First-principles data

Crystal  Space group  System  measured  Method  Remark  Result
NiPd  No. 59  -  -  DFT (PBE)  -  lowest optical-branch frequency at the BZ center (negative for an imaginary mode) 110.5 1/cm
CuPt-ordered In0.5Al0.5P(11-20) surface  -  10.1 Å slab  -  WC  -  E_vac − E_CBM 4.53 eV
indium (In)  -  (001)-oriented film, ~12 Å thick, outermost In replaced by Ti  -  DFT (PBEsol)  -  spin polarization near the Fermi level 33.03 %; largest on-site spin moment 0.696 μ_B
SnGe3S6Se2  No. 1  -  -  DFT (r2SCAN)  -  volume per atom 26.4 A^3/atom
cubic aluminum nitride(110) surface  No. 216  9.3 Å slab  AlN (P63mc): ionisation energy 9.5 eV (air-exposed epitaxial film, unchanged after sputter and anneal, synchrotron ARUPS)  DFT (PBEsol)  -  ionization energy 5.73 eV
W2MoS6  No. 8  nanosheet, 2 monolayers  -  PBE+D3(BJ)  doubtful  electron band mass 0.39 m0
IrTiSi2(010) surface  No. 11  8.0 Å slab  -  DFT (LDA)  doubtful: it includes the strain energy of another functional's geometry  surface formation energy 1.66 J m-2
HfTaSe4  P2/m  sheet, 1 layer  -  optB88-vdW  -  density of states N(E) averaged over approximately EF ± 0.2 eV 0.388 states/eV per atom
GeCr2SiTe6  No. 146  nanosheet, 2 monolayers  -  DFT (LDA)  -  largest on-site spin moment 2.737 μ_B
ordered Mg0.5Zn0.5O  No. 115  substitutional nitrogen on the oxygen site (N_O), 1 in every 16 substituted  -  DFT (PBE)  -  net spin magnetic moment per cell 1 μ_B; largest on-site spin moment 0.478 μ_B
Mo3NbSe8  No. 25  -  -  PET-OMat-S (machine-learned potential)  doubtful: it includes the strain energy of another functional's geometry  formation energy per atom -0.71 eV per atom
MoSSe  Cm  Cr substituting for Mo (next to 2 S and 4 Se), 1 in 8  MoSSe (P3m1): optical gap 1.78 eV (film, 1 layer, 0 K, photoluminescence of the neutral exciton)  PBE+D3(BJ)  doubtful  calculated widest gap in the density of states around EF 0.686 eV; calculated ε(lowest unoccupied) − ε(highest occupied) 0.686 eV